TaTc (Pm-3m): theory against experiment

Volume. Measurements give 15.96 Å³/atom (diffraction). Calculations give 15.94 Å³/atom with r²SCAN, 15.82 Å³/atom with r²SCAN+rVV10 and 16.16 Å³/atom with PBE.